Simulation summary

We ran SevenNet-0 (machine-learned potential) on cubic CsHgCl3 in Pm-3m and found that its volume is 31.7 Å³/atom. Experiment gives it a volume of 32.20 Å³/atom (diffraction).